[HSE06] cubic BaFeO3, (111) plane strained biaxially by -1.2%: density of states within about 0.2 eV of the Fermi level = 0.088 states/eV per atom, spin polarisation near the Fermi level = 100 %, largest spin moment on one atom = 3.696 μB, energy relative to the unstrained cell = 4.095 meV/atom, mean in-plane stress, positive in tension = -4.539 GPa
[PET-OMat-S (machine-learned potential)] ordered PbSi0.5Ge1.5 in Cm (remark: without LO-TO splitting): highest zone-center phonon = 341 cm-1
[r2SCAN] alpha-cobalt in P63/mmc (remark: doubtful: the result may have an error that comes from the set-up or the analysis; without LO-TO splitting): highest zone-center phonon = 121 cm-1
[PBEsol] HP3-silicon disulfide: volume = 21.7 Å³/atom [expt.: volume 21.34 Å³/atom (diffraction)]
[PBEsol] Sr-Mg-Au compound SrMgAu2 in P4/mmm, using the CaMgAu2 cell parameters (remark: doubtful): mean Fermi velocity = 6.780 10⁵ m/s
[r2SCAN] Cs4TlCl5 (cesium thallium chloride) in I4, ε_[100] = -1.2%, uniaxial: lowest optical phonon at the zone centre (negative if imaginary) = 31.89 cm⁻¹, mean electronic relative permittivity = 2.567, long-wavelength refractive index (mean over directions) = 1.602
[PET-OMAD-S (machine-learned potential)] Ag-Cu-Al compound AgCuAl in I4mm: volume = 14.1 Å³/atom
[vdW-DF2] Cd2Si in Fm-3m: formation energy = 0.29 eV/atom
[HSE06] ordered BaSi0.5Ge0.5O3 in P21: highest zone-centre vibration of the computed cell = 1011 cm⁻¹, energy of mixing from BaSiO3 and BaGeO3 in the P212121 structure = 2.986 meV/atom
[PBEsol+SOC] Fe-Pd-Cu-Pt compound Fe2Pd4CuPt in Cmmm, at 16 GPa: calculated band gap = 0.00 eV
[PBEsol+DMFT] Ti-Rh-Co-Al compound Ti3Rh2CoAl3 in P-62m: largest lasting moment of a d shell in the paramagnet = 0.342 μB, largest instantaneous moment of a d shell = 1.589 μB, mass enhancement of the quasiparticles = 1.461
[HSE06] LaBiO2S in P21/m: calculated band gap = 3.45 eV
[HSE06] body-centered tetragonal indium, +3% (100) biaxial strain, out-of-plane dimension fixed: density of states within about 0.2 eV of the Fermi level = 0.396 states/eV per atom, mean Fermi velocity = 16.80 10⁵ m/s
[BEEF-vdW] Rb2MoI4Br2 in I4/mmm: volume = 41.9 Å³/atom
[PBEsol] Eu2Pd4AsP3 in Amm2: magnetic moment = 1.33 μB/atom
[HSE06] Zr2N2S in P-3m1: calculated smallest direct gap = 2.631 eV